First-principles data

DFT-PBEsol run on HfOS [P213], (001) surface, 11.3 Å film finished: CBM depth below vacuum = 2.92 eV
DFT-PBE run on wurtzite GaAs(10-10) surface, d_slab = 17.5 Å finished: CBM depth below vacuum = 4.25 eV; vs experimental value: GaAs (cubic, F-43m): electron affinity = 4.07 eV
DFT (LDA) run on rhombohedral PbHgS2(11-20) surface [R3m, No. 160], d_slab = 8.2 Å finished: CBM depth below vacuum = 4.18 eV
DFT (LDA) run on AlCl3, 2D sheet, with +1% equibiaxial strain applied in the sheet plane finished: CBM depth below vacuum = 2.22 eV
DFT-PBE run on trigonal Mg3Cd3S3Te2Se(10-10) surface [P31m, No. 157], d_slab = 6.5 Å finished: CBM depth below vacuum = 3.82 eV
r²SCAN+D3(BJ) run on InGa5Se6 [Cm], sheet, 1 layer (remark: doubtful) finished: CBM depth below vacuum = 3.66 eV
DFT-PBEsol run on hexagonal ZnTe(10-10) surface [P6_422, No. 181], d_slab = 9.9 Å finished: CBM depth below vacuum = 3.94 eV; vs experimental value: ZnTe (F-43m): electron affinity = 3.53 eV
DFT-HSE06 run on YScN2, thin (110)-oriented layer, roughly 10 Å in thickness, a {100} face of the cubic parent, outermost yttrium substituted with gallium finished: CBM depth below vacuum = 4.32 eV
PBE+rVV10L run on Bi2Te3 [R-3m], sheet, 1 layer finished: CBM depth below vacuum = 4.45 eV; vs experimental value: Bi2Te3 (R-3m): electron affinity = 5.2 eV
DFT-PBEsol run on tetragonal Pb4CdTe5(110) surface [I4/m, No. 87], d_slab = 21.2 Å finished: CBM depth below vacuum = 4.13 eV
HSE06@PBE run on rhombohedral WS2, 2D sheet, 3-layer slab (remark: doubtful) finished: CBM depth below vacuum = 3.57 eV
PBE+D3(BJ) run on delta-GaSe [P63mc], sheet, 2 layers finished: CBM depth below vacuum = 3.97 eV; vs experimental value: GaSe (phase not stated): electron affinity = 3.35 eV